DFT results

tetragonal Au<sub>4</sub>Ti (I4/m)
functional: LDA
atomic volume: 16.2 A^3/atom

rhombohedral In<sub>2</sub>PAs (R3m), (11-20)-oriented surface, 4.3 Å film
functional: r2SCAN
remark: doubtful: it includes the strain energy of another functional's geometry
surface energy σ: 0.51 J m-2

CdSb (Pbca)
functional: PBEsol
remark: doubtful: the gap is so narrow that the bands may be crossed or inverted
calculated minimum direct energy gap: 0.249 eV

rhombohedral SbVC<sub>2</sub> (R3m)
functional: LDA
remark: doubtful: it includes the strain energy of another functional's geometry
heat of formation: 0.91 eV per atom

Hg2PBr (R3m), (11-20) surface, 6.5 Å film
functional: LDA
valence band maximum below the vacuum level: 5.78 eV

tetragonal Ni<sub>2</sub>B (I4/mcm), substitutional S impurity at the B site (SB), 12.5% S
functional: PBEsol
average DOS within approximately ±0.4 eV of the Fermi level: 0.546 states/eV per atom

Mg2Sc (P63/mmc), neutral Sc vacancy, 24-atom cell, Mg-rich
functional: r2SCAN
formation energy: 1.88 eV

SnNiAu, (001) film, about 12 Å thick, with Sb for the outermost Sn
functional: PBEsol
remark: doubtful
average DOS within approximately ±0.2 eV of the Fermi level: 0.773 states/eV per atom

P, sheet
functional: r2SCAN
lattice constant a: 3.267 angstrom
z<sub>max</sub> − z<sub>min</sub> of the atomic positions: 1.216 angstrom

2H-VS<sub>2</sub>
functional: PBE+D3(BJ)
average DOS within approximately ±0.2 eV of the Fermi level: 0.451 states/eV per atom
spin polarization near the Fermi level: -34.68 %
maximum atom-resolved spin moment: 0.715 μB

monoclinic SnGe<sub>2</sub>O<sub>6</sub> (C2/c), (001)-oriented surface, 5.3 Å film
functional: LAK
valence band maximum below the vacuum level: 7.27 eV

tetragonal Sr<sub>5</sub>Si<sub>2</sub>Se (P4/mmm)
functional: WC
remark: doubtful: it includes the strain energy of another functional's geometry
heat of formation: -0.73 eV per atom

Mo2SSe2Te (P3m1), neutral Mo-on-S antisite, 24-atom cell, from the pure elements
functional: rev-vdW-DF2
formation energy: 5.25 eV

wilkmanite (Ni<sub>3</sub>Se<sub>4</sub>) (C2/m), substitutional S impurity at the Se site (SSe) (5-fold site), 6.25% S
functional: LDA
average DOS within approximately ±0.4 eV of the Fermi level: 0.638 states/eV per atom

hexagonal Nb<sub>2</sub>TaP<sub>3</sub> (P-6m2), neutral P-on-Nb antisite defect (PNb), 24-atom cell
functional: optB88-vdW
average DOS within approximately ±0.4 eV of the Fermi level: 0.385 states/eV per atom

MgHg3Zn4S8 (R3m)
functional: PET-OMAD-S (machine-learned potential)
elastic stiffness c44: 20.31 GPa
highest Gamma-point phonon wavenumber of the calculated cell: 358.4 cm^-1
mixing energy relative to HgZnS<sub>2</sub> and MgZnS<sub>2</sub> in the R3m structure: -0.600 meV per atom
ν<sub>VRH</sub>: 0.343
longitudinal sound speed in the polycrystalline material: 4.189 km/s
polycrystalline transverse sound velocity: 2.049 km/s

monoclinic TaHfTe<sub>4</sub> (P2/m)
functional: rev-vdW-DF2
atomic volume: 28.1 A^3/atom

cubic Pd<sub>3</sub>Gd (Pm-3m), (111)-oriented surface, 4.7 Å film
functional: PBEsol
mean NN distance: 2.773 angstrom
film thickness measured between the outermost atomic centers: 2.607 angstrom
separation of the closest pair of atoms: 2.738 angstrom

rhombohedral ScTe<sub>2</sub>Sb<sub>3</sub>Se (R3m)
functional: r²SCAN+D3(BJ)-ATM
calculated band-gap energy: 0.00 eV

hexagonal MoNbS<sub>2</sub>Se<sub>2</sub> (P-6m2), substitutional P impurity at the S site (PS), 1 in 8
functional: PBE+D3(BJ)
energy of substitution: 2.07 eV

Cu (Fm-3m), (001) surface, 5.3 Å film
functional: PBE
average DOS within approximately ±0.2 eV of the Fermi level: 0.320 states/eV per atom

HfSi2N4 (Cc), O substituting for N (site 1 of 4), 12.5% O
functional: PBE
lattice constant a: 6.286 angstrom
cell parameter along the b axis: 9.770 angstrom
c-axis lattice parameter: 5.660 angstrom
avg. dopant–NN distance (2 neighbors): 1.754 angstrom
relative change in volume per atom: 1.099 %

orthorhombic PbF<sub>2</sub> (Immm), under +1.6% of biaxial strain in the (110) plane
functional: HSE06@PBE
calculated largest spacing between adjacent energy levels near the Fermi level: 5.670 eV
calculated energy of the lowest unoccupied state relative to the highest occupied state: 5.670 eV
lab value: unstrained PbF2 (Fm-3m): band gap 5.84 eV (298 K, reflectance)

tetragonal Al<sub>2</sub>InP<sub>3</sub> (I-4m2), neutral Al self-interstitial (Al<sub>i</sub>), 30-atom cell
functional: LDA
displacement d<sub>max</sub> of the most displaced host atom: 0.132 angstrom

AgHf2N3 (R-3m, no. 166)
functional: PBEsol
electron effective mass m*: 0.44 m_e

Ag2CuNiAu4Sn4 (C2/m)
functional: LAK
remark: doubtful: it includes the strain energy of another functional's geometry
heat of formation: 0.06 eV per atom

trigonal Al<sub>3</sub>In<sub>2</sub>ScN<sub>6</sub> (P3m1)
functional: MACE-MPA-0 (machine-learned potential)
mixing energy relative to InAlN<sub>2</sub> and ScAlN<sub>2</sub> in the P3m1 structure: -1.416 meV per atom

α-Bi<sub>2</sub>O<sub>3</sub>, (010)-oriented surface, 12.1 Å film
functional: PBE+D4
remark: doubtful: it includes the strain energy of another functional's geometry
surface energy σ: 0.59 J m-2

tetragonal Ge<sub>5</sub>SiN<sub>8</sub> (I-4), substitutional Ga impurity at the Ge site (GaGe) (site 1 of 2), 1 in 10
functional: PBEsol
energy of substitution: 0.66 eV

In2Al5Ga3N10 (Pm)
functional: PBEsol
atomic volume: 9.5 A^3/atom

hexagonal SrNaAs (P-62m), neutral Na vacancy (VNa), 27-atom cell, from the pure elements
functional: PBEsol
formation energy: 1.62 eV

Pd
functional: PBE
compression modulus: 170 GPa
lab value: bulk modulus 180.8 GPa (298 K, isothermal)